Computed values

At the DFT (r2SCAN) level, IrCuF₇ (space group C2/m) shows a total magnetic moment per atom of 0.00 Bohr magnetons per atom.
At the DFT-PBE level, Mg2Ga (space group P-62m) shows a total magnetic moment per atom of 0.00 Bohr magnetons per atom.
At the DFT-PBE level, UFe2Si2 (space group I4/mmm) shows a total magnetic moment per atom of 0.00 Bohr magnetons per atom.
At the r2SCAN+rVV10 level, WK₄O₄Te (space group P3m1) shows a total magnetic moment per atom of 0.00 Bohr magnetons per atom.
Experimentally, CrCl3 (rhombohedral low-temperature phase, R-3) has a saturation moment per atom of 0.75 μB (in a saturating field, 2 K, magnetization). According to r2SCAN+rVV10, chromium trichloride (space group R3̄c) has a total magnetic moment per atom of 0.75 Bohr magnetons per atom.
According to DFT (r2SCAN), molybdenum mononitride (space group Pnma) has a total magnetic moment per atom of 0.00 Bohr magnetons per atom.
According to DFT-PBE, Al₂C₃N₆ (space group C2/m) has a total magnetic moment per atom of 0.00 Bohr magnetons per atom.
According to DFT-PBE, ordered Cs₃.₅K₃.₅AsTe₂ (space group P3m1) has a total magnetic moment per atom of 0.00 Bohr magnetons per atom.
According to DFT (r2SCAN), 9R lithium metal has a total magnetic moment per atom of 0.00 Bohr magnetons per atom.
At the r2SCAN+rVV10 level, VRb₂I₂Br₄ (space group Fmmm) shows a total magnetic moment per atom of 0.00 Bohr magnetons per atom.
At the r2SCAN+U level, FeCuOF₃ (space group C2) shows a total magnetic moment per atom of 0.00 Bohr magnetons per atom.
At the r2SCAN+D4 level, polonium dioxide (space group P3̄m1) shows a total magnetic moment per atom of 0.00 Bohr magnetons per atom.
According to DFT (r2SCAN), TaWB (space group P4/mbm) has a total magnetic moment per atom of 0.00 Bohr magnetons per atom.
According to hybrid DFT (HSE06), Lu2SeO6 (space group P321) has a total magnetic moment per atom of 0.00 Bohr magnetons per atom.
According to DFT-PBE, HoB₂C (space group Pbam) (remark: 4f moments left out) has a total magnetic moment per atom of 0.00 Bohr magnetons per atom.
According to hybrid DFT (HSE06), α-PbO2-type magnesium hydride has a total magnetic moment per atom of 0.00 Bohr magnetons per atom.
According to r2SCAN+rVV10, FePS₄ (space group P2₁/m) has a total magnetic moment per atom of 0.50 Bohr magnetons per atom.
At the r2SCAN+rVV10 level, AlBa₃As₃ (space group Cmce) shows a total magnetic moment per atom of 0.00 Bohr magnetons per atom.
At the hybrid DFT (HSE06) level, Cs2WO4 (space group C2/m) shows a total magnetic moment per atom of 0.00 Bohr magnetons per atom.
According to r2SCAN+rVV10, PbZnOF2 (space group Cmcm) has a total magnetic moment per atom of 0.00 Bohr magnetons per atom.
At the r2SCAN+rVV10 level, PbPtCl6 (space group R-3m) shows a total magnetic moment per atom of 0.00 Bohr magnetons per atom.
At the DFT (r2SCAN) level, SrIr3Cu2 (space group P6/mmm) shows a total magnetic moment per atom of 0.00 Bohr magnetons per atom.
According to hybrid DFT (HSE06), HfZrO4 (space group P-4m2) has a total magnetic moment per atom of 0.00 Bohr magnetons per atom.
At the DFT (r2SCAN) level, YNaSi₂O₆ (space group P2₁/c) shows a total magnetic moment per atom of 0.00 Bohr magnetons per atom.
At the r2SCAN+rVV10 level, Cd3Te4 (space group R-3m) shows a total magnetic moment per atom of 0.00 Bohr magnetons per atom.
According to r2SCAN+U, VAg₂F₆ (space group P1̄) has a total magnetic moment per atom of 0.11 Bohr magnetons per atom.
According to DFT (r2SCAN), HfZrPd (space group P4/nmm) has a total magnetic moment per atom of 0.00 Bohr magnetons per atom.
At the DFT (r2SCAN) level, half-Heusler SnPdTi shows a total magnetic moment per atom of 0.00 Bohr magnetons per atom.
According to DFT (r2SCAN), ZrPtZn (space group P63/mmc) has a total magnetic moment per atom of 0.00 Bohr magnetons per atom.
At the r2SCAN+U level, Ba3NiTa2O9 (space group P-3m1) shows a total magnetic moment per atom of 0.00 Bohr magnetons per atom.
At the r2SCAN+rVV10 level, Mg5TeO6(TeO3)2 (space group P3) shows a total magnetic moment per atom of 0.00 Bohr magnetons per atom.
According to r2SCANh, calcium tin oxide (space group R3̄) has a total magnetic moment per atom of 0.00 Bohr magnetons per atom.